Calculated properties

* Al4CoCu [P3m1, No. 156], neutral cobalt vacancy, 24-atom host supercell: r²SCAN density of states within about 0.4 eV of the Fermi level 0.406 states/eV per atom, spin polarisation near the Fermi level -2.41 %, net spin moment of the cell 0.831 μB, largest spin moment on one atom 0.360 μB
* Rh7Co [Fm-3m]: HSE (remark: not the ground state) density of states within about 0.4 eV of the Fermi level 0.732 states/eV per atom, spin polarisation near the Fermi level -1.56 %, largest spin moment on one atom 2.538 μB
* FeNi [R3m, No. 160]: LDA density of states within about 0.4 eV of the Fermi level 1.336 states/eV per atom, spin polarisation near the Fermi level -26.09 %, largest spin moment on one atom 2.404 μB; vs measured: FeNi (alloy, Fm-3m): ordered moment 2.6 μB (for Fe, neutron diffuse scattering)
* La2AlSi [Amm2], neutral Al interstitial, 48-atom cell: GGA-PBEsol density of states within about 0.4 eV of the Fermi level 0.824 states/eV per atom
* BaPdSb2 [P2_1/m, No. 11], neutral barium vacancy, 32-atom host supercell: HSE density of states within about 0.4 eV of the Fermi level 0.343 states/eV per atom
* La4Ag2O [I4/mmm], neutral La vacancy (next to 1 Ag and 1 O), 35-atom cell: HSE density of states within about 0.4 eV of the Fermi level 0.703 states/eV per atom
* Pd3Pt [P-6m2, No. 187], gold at the platinum position, 25% Au doping: WC density of states within about 0.4 eV of the Fermi level 1.687 states/eV per atom
* Sc5Si3 [I4/mcm, No. 140]: optPBE-vdW density of states within about 0.4 eV of the Fermi level 1.023 states/eV per atom